Computed values

Compound & Space group & Case & Functional & Magnetic moment [μB per atom] & observed \\
\hline
VOI & P2/c & - & r²SCAN+rVV10 & 0.00 & - \\
AlFe$_2$B$_2$ MAB phase & - & - & r2SCAN & 0.60 & net moment = 0.48 μB/atom (at 2 K, by magnetometry, on a single crystal) \\
VPt2Te6 & P-3m1 & - & PBEsol+SOC & 0.18 & - \\
Sr3NbFe2Se9 & P-3m1 & - & PBEsol+SOC & 0.42 & - \\
NiCaO$_2$ & Pmmn & at 2 GPa & AM05 & 0.47 & - \\
FeI$_3$ & R$\bar{3}$ & in the RuI$_3$ lattice & vdW-DF-cx & 1.07 & - \\
Gd$_2$C & R$\bar{3}$m & - & r2SCAN & 5.17 & saturation moment per atom = 5.2 μB (anti-CdCl2-type layered rhombohedral, single crystal, 2 K, vibrating sample magnetometry) \\
Fe$_2$Ca$_3$O$_5$Br$_2$ & I4/mmm & - & OFR2 & 0.66 & - \\